| compound | symmetry | system | theory | remark | result | lab value |
|---|---|---|---|---|---|---|
| tetragonal Ba₃Al₂Zn | P4/mmm, #123 | - | HISS+SOC | - | volume 35.6 Å³/atom | - |
| tetragonal Sc₆OsRu₃Au₂ | I4mm, #107 | - | r2SCAN+SOC | - | formation energy -0.75 eV/atom | - |
| CaGaH5 | P21 | +2% biaxial strain in the (001) plane | r2SCAN+D3(BJ) | - | volume 10.6 Å³/atom | - |
| CdZn4STe4 | I-4 | - | HLE16 | - | hole mass (harmonic mean over directions) 0.408 m_e | - |
| tetragonal Y₄CuZn | P4/mmm, #123 | - | r2SCAN+D3(BJ)+SOC | - | density of states within about 0.2 eV of the Fermi level 1.182 states/eV per atom | - |
| tetragonal ZrTiAg | I4mm, #107 | +2% [100] uniaxial strain | DFT (PBEsol) | without LO-TO splitting | highest zone-center phonon frequency 249 cm-1 | - |
| tetragonal B₂NP | I-42d, #122 | -1% [100] uniaxial strain | r2SCAN meta-GGA | - | lattice constant c 8.139 Å; density 3.236 g/cm³; mean distance to the nearest neighbour 1.710 Å; shortest distance from B to its first shell of neighbours 1.638 Å; longest distance from B to its first shell of neighbours 1.643 Å; mean transverse strain 0.191 % | - |
| BNbO4 | F-43m | - | r2SCAN+D3(BJ) | - | volume 18.2 Å³/atom | BNbO4 (I41/amd): volume 8.81 Å³/atom (diffraction) |